When NbTiV2Si4 (Pmmm) (+2% equibiaxial strain in (010), other strain components zero) is calculated with GGA-PBE, the density of states within about 0.2 eV of the Fermi level is 0.724 states/eV per atom.
When CuCl2 (P-3m1) is calculated with r2SCAN+D3(BJ) (remark: doubtful: it includes the strain energy of another functional's geometry), the energy relative to the P4/mmm structure is -227.3 meV/atom.
When zinc-blende Sn0.5Ge0.5 (at 3 GPa) is calculated with r²SCAN, the volume is 27 Å³/atom.
We ran GGA-PBEsol on RuNiSi4 (R-3m) (at 2.5 GPa) and found that its volume is 14 Å³/atom.
We ran GGA-PBEsol on Pt4Ni4GeSi7 (Pm) (-3.6% biaxial strain in the (001) plane, other dimensions held) and found that its density of states within about 0.4 eV of the Fermi level is 0.291 states/eV per atom, its energy relative to the unstrained cell is 53.60 meV/atom and its mean in-plane stress, positive in tension is -19.17 GPa.
We ran GGA-PBE on hafnium oxide (P6422) (at 1 GPa) (remark: doubtful: the cell's symmetry or starting geometry may have kept it from a lower structure) and found that its change in volume is -1.393 %.
We ran GGA-PBE on MoCoB (Pnma) and found that its density of states within about 0.4 eV of the Fermi level is 0.558 states/eV per atom.
When Sn2Si (Imma) (uniaxial [010] strain of -0.5%) is calculated with r²SCAN, the lattice constant a is 4.335 Å, the lattice constant b is 4.358 Å, the lattice constant c is 18.76 Å, the density is 4.974 g/cm³, the mean distance to the nearest neighbour is 2.631 Å and the shortest distance from Sn to its first shell of neighbours is 2.628 Å.
When orthorhombic magnesium silicon nitride (Pna21) (uniaxial [100] strain of -2%) is calculated with GGA-PBE, the lattice constant a is 5.203 Å, the lattice constant b is 6.555 Å, the lattice constant c is 5.032 Å, the density is 3.112 g/cm³, the mean distance to the nearest neighbour is 1.832 Å and the shortest distance from Mg to its first shell of neighbours is 2.076 Å. When MgSiN2 (Pna21) is measured, a = 5.272, b = 6.473, c = 4.986 Å (300 K, time-of-flight neutron powder diffraction, on the paper's own axes). When unstrained MgSiN2 (Pna21) is measured, the density is 3140 kg/m³ (ceramic, 300 K).
We ran HSE on ZrPCl (P3m1) (-1.2% biaxial strain parallel to (0001)) and found that its computed smallest direct gap is 2.538 eV.
When Y2RuMnO6 (Fm-3m) is calculated with PBE+U (remark: doubtful), the density of states within about 0.2 eV of the Fermi level is 0.386 states/eV per atom.
We ran optB88-vdW on MoTi3Si4 (Pmmm) and found that its computed band gap is 0.0 eV.
When Ba2YInSe5 (Cmc21) is calculated with r²SCAN, the mean electron effective mass is 0.25 m_e.
When 2H-CuInO2 (P63/mmc) is calculated with GGA-PBEsol (remark: doubtful), the shortest distance from Cu to its first shell of neighbours is 1.837 Å and the longest distance from Cu to its first shell of neighbours is 1.837 Å.
We ran GGA-PBE on tetragonal lead titanate (P4mm) (uniaxial [110] strain of +3%) (remark: doubtful) and found that its mean electron effective mass is 0.95 m_e.
We ran SevenNet-0 (machine-learned potential) on PZT 50/50 (R3m) and found that its formation energy is -2.4 eV/atom.